DFT results

Within PET-MAD-S 1.6 (machine-learned potential), C40 chromium disilicide (-1% uniaxial strain along [11-20]) is found to have a volume of 11.6 Å³ per atom. In the lab, unstrained CrSi2 (P6422) shows a volume of 12.02 Å³/atom (diffraction).
Within DFT (PBEsol), Ga2In4LaPt (P4/mmm) (+1.5% biaxial strain in the (001) plane) is found to have a volume of 22.7 Å³ per atom.
Ir7Zr (Fm-3m) (-1% uniaxial strain along [110]) was studied in r2SCAN meta-GGA, where its volume equals 14.8 Å³ per atom.
MoNbTe4 (P-3m1) (-1% biaxial strain in the (0001) plane) was studied in rev-vdW-DF2, where its volume equals 25.6 Å³ per atom.